Compound; Symmetry; System; Functional; Remark; Result; measured
ordered NiGe0.5Si0.5; Pmc21, orthorhombic; -; PBE; doubtful: it includes the strain energy of another functional's geometry; formation energy -0.34 eV/atom; -
NaSbTe2; R-3m, rhombohedral; neutral Te self-interstitial, supercell size: 28 atoms; PBE0@PBE; -; "computed widest gap near the Fermi level 1.823 eV; computed gap between filled and empty levels 1.823 eV"; undoped NaSbTe2 (alloy, Fm-3m): band gap 0.47 eV
In3P2As; I4/mmm; (100) surface, 7.8 Å film; PET-MAD-S 1.6 (machine-learned potential); -; surface energy 0.63 J/m2; -
Cs2PdCl4; P4/mmm; neutral Cl vacancy, 28-atom cell; PBEsol; -; "mean outward shift of the defect site's first shell of neighbours 0.192 Å; largest shift of a host atom 0.302 Å"; -
ZrTiN2; P4/mmm; (110) surface, 8.8 Å film; PBEsol; -; "mean distance to the nearest neighbour 2.106 Å; distance between the film's outermost nuclei 6.772 Å; shortest distance between two atoms 1.980 Å"; -
AgCuIn4; I422, tetragonal; Li replacing Cu, 1/4 substitution; r2SCAN; -; density of states within about 0.4 eV of the Fermi level 0.360 states/eV per atom; -
NbW3S7Se; P3m1, trigonal; -; rev-vdW-DF2; -; density of states within about 0.4 eV of the Fermi level 0.211 states/eV per atom; -
Hf3TaS3Se5; Pm, monoclinic; sheet, 1-layer-thick film; LDA; -; work function 5.35 eV; -
CsKAgInCl6; F-43m, cubic; -; LDA; -; highest zone-centre vibration of the computed cell 317.0 cm⁻¹; -
HfZrCN(11-20) surface; R3m, rhombohedral; t_film = 9.8 Å; PBE; -; surface energy 3.07 J/m2; -
PI3; R-3, rhombohedral; neutral missing I atom, I-rich case, periodic cell with 32 atoms; PBE+D3(BJ); -; formation energy 1.78 eV; -
WTiO4(100) surface; I-4m2, tetragonal; t_film = 5.9 Å; PBE; -; density of states within about 0.2 eV of the Fermi level 0.546 states/eV per atom; -
RhIrO4; Cmmm; (100) surface, 12.8 Å film; revPBE; -; work function 6.21 eV; -
ordered Cd2Sn0.5Si0.5O4; F-43m, cubic; -; SevenNet-0 (machine-learned potential); -; formation energy -1.49 eV/atom; -
SiS2; P42/nmc; sheet, 1 layer; rSCAN; -; ionization potential 5.91 eV; -
ScAlO3; R3, rhombohedral; Ti replacing Sc (site 2 of 2), 1/8 substitution; WC; doubtful: it includes the strain energy of another functional's geometry; substitution energy 2.22 eV; -